Crystal  Symmetry  System  Method  Result  experimental value
NbO$_6$Pb$_2$Sc  Pmm2, no. 25  -  r2SCAN  unit-cell edge length a 4.018 Å; unit cell dimension b 8.089 Å; c-axis length 4.284 Å; ρ 7.731 g/cm^3; mean NN distance 2.040 Å  -
BaLaNi$_2$O$_5$  P4/mmm, no. 123  -  PBE+U  unit-cell edge length a 3.975 Å; c-axis length 7.779 Å  -
Tl2CoGaF7  Imma  -  PBE+U  unit-cell edge length a 7.763 Å; unit cell dimension b 10.77 Å; c-axis length 8.412 Å  -
BaSrZrTiO6  Pmmm  at 6 GPa  PBE  unit-cell edge length a 4.071 Å; unit cell dimension b 5.710 Å; c-axis length 5.717 Å; ρ 5.749 g/cm^3; mean NN distance 2.159 Å; d$_{min}$(Ti–first shell) 1.957 Å  -
SnCdO2  P4mm  at 4.5 GPa  PBE+D3(BJ)  unit-cell edge length a 3.924 Å; c-axis length 3.953 Å; ρ 7.179 g/cm^3; mean NN distance 2.201 Å; d$_{min}$(O–first shell) 2.187 Å; longest center-to-vertex distance in the O coordination polyhedron 2.244 Å  -
ZrSn3S6Te2  Cm  +3.6% biaxial strain in the (001) plane  PBE  unit-cell edge length a 13.65 Å; unit cell dimension b 8.420 Å; c-axis length 7.247 Å; ρ 4.254 g/cm^3; mean NN distance 2.630 Å; d$_{min}$(Zr–first shell) 2.521 Å  -
MoS$_5$V  I4mm, no. 107  external pressure of 2 GPa  PBE  unit-cell edge length a 6.219 Å; c-axis length 10.63 Å; ρ 2.482 g/cm^3; mean NN distance 2.189 Å; d$_{min}$(S–first shell) 2.120 Å; longest center-to-vertex distance in the S coordination polyhedron 2.287 Å  -
HfGeO4  Cmmm  -  PBEsol  unit-cell edge length a 6.499 Å; unit cell dimension b 6.627 Å; c-axis length 3.043 Å; ρ 7.984 g/cm^3; mean NN distance 1.937 Å; d$_{min}$(Ge–first shell) 1.891 Å  -
CuAu-ordered AsGa$_2$P  P-4m2, no. 115  (001) plane strained biaxially by +0.8%  PBE  unit-cell edge length a 4.008 Å; c-axis length 5.589 Å; ρ 4.538 g/cm^3; mean NN distance 2.429 Å; d$_{min}$(Ga–first shell) 2.414 Å; longest center-to-vertex distance in the Ga coordination polyhedron 2.473 Å  -
rock-salt SrTe  Fm-3m  -1% uniaxial strain along [111]  PBE  unit-cell edge length a 6.715 Å; ρ 4.722 g/cm^3; mean NN distance 3.357 Å; d$_{min}$(Sr–first shell) 3.357 Å; longest center-to-vertex distance in the Sr coordination polyhedron 3.357 Å; mean strain normal to the load axis 0.307 %  unstrained SrTe (rock salt, Fm-3m): a = 6.65 Å; unstrained SrTe (rock-salt, Fm-3m): density 4.83 g/cm³
Co$_7$MgO$_8$  Cm, no. 8  -  PBE+U  unit-cell edge length a 11.31 Å; unit cell dimension b 6.555 Å; c-axis length 5.251 Å; interaxial angle β in the conventional cell 90.00 degrees  -
CaF2-type cobalt disilicide  -  -  PBE  unit-cell edge length a 5.358 Å; ρ 4.971 g/cm^3; mean NN distance 2.320 Å  a = 5.36 Å (fluorite, 298 K), density 4.94 g/cm³ (cubic, theoretical density)
silicon dioxide (SiO$_2$)  Pna2$_1$, no. 33  -  PBEsol  unit-cell edge length a 5.104 Å; unit cell dimension b 7.068 Å; c-axis length 5.059 Å; ρ 2.187 g/cm^3; mean NN distance 1.620 Å; shortest Si nearest-neighbor distance 1.619 Å  SiO2 (hexagonal): density 2650 kg/m³ (298 K)
hexagonal Ag2O  P-3m1  -2% uniaxial strain along [11-20]  PBE  unit-cell edge length a 3.199 Å; c-axis length 5.028 Å; ρ 8.757 g/cm^3; mean NN distance 2.337 Å; d$_{min}$(Ag–first shell) 2.337 Å; longest center-to-vertex distance in the Ag coordination polyhedron 2.346 Å  Ag2O (CdI2 type, P-3m1): a = 3.072, c = 4.941 Å (phase obtained at high temperature and pressure); unstrained Ag2O (cubic, Pn-3m): density 7.22 g/cm³ (298 K)
ErCoGe  Pnma  -  PBE  unit-cell edge length a 6.834 Å; unit cell dimension b 4.214 Å; c-axis length 7.136 Å  -
BaSrTi2O6  P4mm  +0.8% biaxial strain in the (001) plane  PBE  unit-cell edge length a 5.655 Å; c-axis length 4.034 Å; ρ 5.364 g/cm^3; mean NN distance 2.091 Å; d$_{min}$(O–first shell) 1.843 Å; longest center-to-vertex distance in the O coordination polyhedron 2.005 Å  -
InPtZn  Imma, no. 74  -  PBEsol  unit-cell edge length a 5.176 Å; unit cell dimension b 5.460 Å; c-axis length 7.148 Å; ρ 12.34 g/cm^3; mean NN distance 2.719 Å; d$_{min}$(Pt–first shell) 2.594 Å  -
AlBGaN$_3$  P3m1, no. 156  external pressure of 3 GPa  PBE  unit-cell edge length a 2.978 Å; c-axis length 14.62 Å; ρ 4.426 g/cm^3; mean NN distance 1.735 Å; d$_{min}$(B–first shell) 1.512 Å; longest center-to-vertex distance in the B coordination polyhedron 1.513 Å  -
La$_2$NiO$_4$  Fmmm, no. 69  (110) plane strained biaxially by +1.2%  PBEsol  unit-cell edge length a 5.338 Å; unit cell dimension b 5.477 Å; c-axis length 12.56 Å; ρ 7.244 g/cm^3; mean NN distance 2.127 Å; d$_{min}$(Ni–first shell) 1.912 Å  unstrained La2NiO4 (Fmmm): density 7.02 g/cm³ (powder, 298 K, from literature cell parameters, X-ray density)
SnCd2F6  I4/mmm  -  PBE  unit-cell edge length a 3.951 Å; c-axis length 17.02 Å; ρ 5.719 g/cm^3; mean NN distance 2.410 Å  -
AgCl$_2$Cu  P3m1, no. 156  external pressure of 2 GPa  PBE  unit-cell edge length a 3.825 Å; c-axis length 6.946 Å; ρ 4.572 g/cm^3; mean NN distance 2.347 Å; d$_{min}$(Cu–first shell) 2.269 Å; longest center-to-vertex distance in the Cu coordination polyhedron 2.348 Å  -
Co$_4$MnP$_4$W$_3$  Pm, no. 6  (010) plane strained biaxially by -1.6%  PBEsol  unit-cell edge length a 5.702 Å; unit cell dimension b 3.682 Å; c-axis length 6.543 Å; ρ 11.68 g/cm^3; mean NN distance 2.215 Å; d$_{min}$(Mn–first shell) 2.260 Å  -
h-Al$_2$Ti  -  (001) plane strained biaxially by -0.75%  PBEsol  unit-cell edge length a 3.873 Å; unit cell dimension b 11.96 Å; c-axis length 3.992 Å; ρ 3.657 g/cm^3; mean NN distance 2.697 Å; d$_{min}$(Ti–first shell) 2.695 Å  Al2Ti (Cmmm): a = 3.959, b = 12.094 Å (diffraction, on the paper's own axes); unstrained Al2Ti (I41/amd): density 3.512 g/cm³ (X-ray density)
BaMnSb$_2$  I4/mmm, no. 139  -  PBEsol  unit-cell edge length a 4.377 Å; c-axis length 24.02 Å; ρ 6.290 g/cm^3; mean NN distance 2.997 Å  a = 4.53, c = 24.34 Å (diffraction)
dilithium cuprate (Li$_2$CuO$_2$)  Immm, no. 71  -  LDA  unit-cell edge length a 2.835 Å; unit cell dimension b 3.624 Å; c-axis length 9.039 Å; ρ 3.913 g/cm^3; mean NN distance 1.906 Å  a = 2.863, b = 3.662, c = 9.393 Å (diffraction, on the paper's own axes), density 3.68 g/cm³ (single crystal, X-ray diffraction)
SSeSn  P6$_3$mc, no. 186  external pressure of 1 GPa  r²SCAN+D3(BJ)  unit-cell edge length a 3.657 Å; c-axis length 12.10 Å; ρ 5.444 g/cm^3; mean NN distance 2.666 Å; average of the 6 shortest interatomic distances from the Sn site 2.680 Å  -
C$_4$Mo$_3$Nb$_3$  P4mm, no. 99  (001) plane strained biaxially by +0.8%  r2SCAN  unit-cell edge length a 3.158 Å; c-axis length 12.47 Å; ρ 8.204 g/cm^3; mean NN distance 2.096 Å; d$_{min}$(Nb–first shell) 2.111 Å; longest center-to-vertex distance in the Nb coordination polyhedron 2.234 Å  -
NiPt$_7$  P2/m, no. 10  -  PBEsol  unit-cell edge length a 4.738 Å; unit cell dimension b 2.745 Å; c-axis length 9.087 Å; ρ 20.33 g/cm^3; mean NN distance 2.690 Å; interaxial angle β in the conventional cell 100.1 degrees  -
Al$_{11}$NiTa$_4$  C222, no. 21  -  LDA  unit-cell edge length a 5.322 Å; unit cell dimension b 8.483 Å; c-axis length 10.66 Å; ρ 7.450 g/cm^3; mean NN distance 2.627 Å; d$_{min}$(Al–first shell) 2.550 Å  -
C$_4$Si$_3$Ti  P-4m2, no. 115  -1.2% uniaxial deformation along [001]  PBEsol  unit-cell edge length a 3.138 Å; c-axis length 8.871 Å; ρ 3.426 g/cm^3; mean NN distance 1.903 Å; d$_{min}$(Ti–first shell) 2.005 Å; longest center-to-vertex distance in the Ti coordination polyhedron 2.005 Å  -
GeSb$_2$Se$_2$Te$_2$  I-4m2, no. 119  -  r2SCAN  unit-cell edge length a 5.873 Å; c-axis length 11.97 Å; ρ 5.864 g/cm^3; mean NN distance 2.916 Å  -
wurtzite zinc(II) sulfide  -  (0001) plane strained biaxially by +2%  PBE  unit-cell edge length a 3.923 Å; c-axis length 6.237 Å; ρ 3.892 g/cm^3; mean NN distance 2.369 Å; d$_{min}$(S–first shell) 2.369 Å; longest center-to-vertex distance in the S coordination polyhedron 2.386 Å  unstrained ZnS (wurtzite 2H, P63mc): density 4.09 g/cm³ (X-ray density); unstrained ZnS (wurtzite, P63mc): a = 3.811, c = 6.234 Å (from (10-10) surface unit mesh, LEED intensity analysis)